Calculated properties

Task: estimate the r2SCAN result for fluorite-type GdH₂.
Answer: cell volume per atom 12.3 Å³/atom
In the lab, it shows a volume of 12.43 Å³/atom (diffraction).